First-principles data

- orthorhombic K1 La1 O6 Ti2 [Amm2, no. 38], under biaxial strain of +1% in the (001) plane, other dimensions fixed: RPBE strain energy 2.092 meV atom⁻¹, average in-plane normal stress (+ tensile, − compressive) 3.015 GPa
- tetragonal Sb1 Te1 Th1 [P4/nmm, no. 129], under biaxial strain of +2% in the (100) plane, other dimensions fixed: r²SCAN (remark: doubtful) density of electronic states g(E) within roughly 0.2 eV on either side of the Fermi level 0.445 states/eV per atom
- cubic Al3 Pt1 [Pm-3m, no. 221]: MACE-MPA-0 (machine-learned potential) shear modulus (VRH average) 25.83 GPa, Young's modulus (Voigt–Reuss–Hill average) 73.00 GPa, C11 201.0 GPa, C12 109.0 GPa, C44 17.21 GPa, Poisson's ratio (Voigt–Reuss–Hill average) 0.413
- rutile NbO2: SevenNet-0 (machine-learned potential) volume per atom 12 Å^3/atom; vs experiment: NbO2 (I41/a): volume = 11.72 Å³/atom (diffraction)
- rhombohedral B1 Be2 F2 O3 Rb1 [R32, no. 155], lattice parameters set to KBe2BO3F2 values: GGA-PBE computed direct gap E_g,dir 6.285 eV; vs experiment: unstrained B1 Be2 F2 O3 Rb1 (R32): optical gap = 7.75 eV (UV absorption edge)
- rock-salt CaS [Fm-3m]: GW (G0W0@PBE) computed band-gap energy 4.2 eV; vs experiment: band gap = 4.41 eV
- CdHgTe2 [P3m1], +1% biaxial strain in the (0001) plane: LDA volume per atom 34 Å^3/atom
- tetragonal O6 Sn1 W1 Yb1 [P4mm, no. 99], pressure: 3 GPa: GGA-PBEsol density of electronic states g(E) within roughly 0.2 eV on either side of the Fermi level 0.697 states/eV per atom
- 3C-SiC [F-43m], +1.5% biaxial strain in the (111) plane: GGA-PBEsol computed direct gap E_g,dir 4.300 eV; vs experiment: unstrained SiC (cubic, F-43m): smallest direct gap = 6.0 eV (300 K)
- rhombohedral Bi2 Te3 [R-3m, no. 166], biaxial ε_∥ = +1.5%, (0001) plane: LDA volume per atom 34 Å^3/atom; vs experiment: unstrained Bi2 Te3 (R-3m): volume = 33.87 Å³/atom (diffraction)
- hexagonal C2 Si1 W1 [P63mc, no. 186]: GGA-PBE volume per atom 12 Å^3/atom
- Al2InGa3As6 [P31m], +0.8% biaxial strain in the (0001) plane: HSE06@PBE computed band-gap energy 1.1 eV